## Bi3SbO7 (space group Cmcm, orthorhombic)
r²SCAN results
calculated minimum direct band gap: 2.56 eV
expt.: Bi3SbO7 (P-1): band gap = 2.71 eV (powder, UV-vis diffuse reflectance)

## ordered ZnTe0.875S0.125 (space group F-43m, cubic)
r²SCAN+rVV10 results
net spin moment: 0.0 μB/atom

## AgZn2InTe4 (space group I-42m)
a model fitted to full electron-phonon transport (PBEsol, on bands fitted to HSE06's, with spin-orbit coupling) results
n-type PF_max: 14 μW/(cm K²)

## RhSbS (space group P213, cubic)
r²SCAN+D4 results
calculated energy band gap: 1.1 eV

## InGa3Se4 (space group P63mc), (0001) surface
r²SCAN results
E_surf: 0.0 J/m2

## Cu2ZrTe3 (space group C2/m, monoclinic)
r²SCAN+rVV10 results
remark: only rough, in a semimetal
ωp,mid/ωp,max (principal values): 0.40

## LuFe2ScO6 (space group P3, trigonal)
r²SCAN results
volumetric mass density: 6.18 g/cm^3
formation energy with respect to competing phases: 13 meV atom⁻¹
cohesive energy of the solid: 6.24 eV/atom

## Ba2YInTe5 (space group Cmc21, orthorhombic)
DD-RSH-CAM with spin-orbit coupling results
calculated energy band gap: 1.5 eV
expt.: band gap = 1.36 eV (powder, diffuse reflectance)